Simulation summary

According to PBEsol, Os (P63/mmc) (at 6 GPa) has a volumetric strain of -1.333 %.
At the GW (G0W0@PBE) level, BN (F-43m) shows a calculated lowest direct band-gap energy E_dir of 11.00 eV. In the lab, BN (hexagonal layered, P63/mmc) shows a smallest direct gap of 6.36 eV (film, 300 K, photocurrent excitation spectroscopy).
At the PBE level, rock-salt SrS (Fm-3m) shows an atomic volume of 27.9 Å³/atom. As measured, it has a volume of 27.26 Å³/atom (diffraction).
At the PBEsol level, Sr2TeO (P4/mmm, no. 123) shows a bulk modulus B of 45 GPa.
At the CHGNet 0.3.0 (machine-learned potential) level, hcp Hf shows a minimum optical phonon frequency ω_min at the Γ point (imaginary modes negative) of 35.05 cm-1.
At the rSCAN level, PtHfSi (F-43m, no. 216) shows a conduction-band effective mass of 1.05 m_0.
At the r2SCAN level, K3AuO (Pm-3m) (-1.5% biaxial strain in the (001) plane) (remark: doubtful) shows a m_h* (harmonic average over directions) of 1.943 m_0.
At the PBEsol level, ZnSiN2 (R3m) (+3% biaxial strain in the (11-20) plane) shows a cell parameter a of 3.112 angstrom, a c lattice constant of 15.94 angstrom, a D_calc of 4.634 g cm⁻³, a mean nearest-neighbour distance of 1.790 angstrom, a shortest bond length from N to its first coordination sphere of 1.668 angstrom and a longest center-to-vertex distance in the N coordination polyhedron of 2.185 angstrom.
At the PBEsol level, fcc Ca (Fm-3m) (+3% shear strain between [001] and [110]) (remark: doubtful) shows an EPC constant λ of 0.146.
At the PET-OMAD-S (machine-learned potential) level, AlGaP2 (P-4m2) shows a Voigt–Reuss–Hill shear modulus of 43.54 GPa, a Young's modulus (Voigt–Reuss–Hill average) of 110.7 GPa, a stiffness matrix element C11 of 148.1 GPa, a stiffness matrix element C12 of 32.47 GPa, a stiffness matrix element C13 of 61.10 GPa and a stiffness matrix element C33 of 120.2 GPa.
At the PET-OMAD-S (machine-learned potential) level, AgRb3Cl4 (Pm-3m, no. 221) shows an atomic volume of 30.9 Å³/atom.
At the PBEsol level, rock-salt LiCl (Fm-3m) (at 4 GPa) shows a calculated lowest direct band-gap energy E_dir of 6.908 eV. Experiment gives LiCl (Fm-3m) at ambient pressure a band gap of 9.33 eV.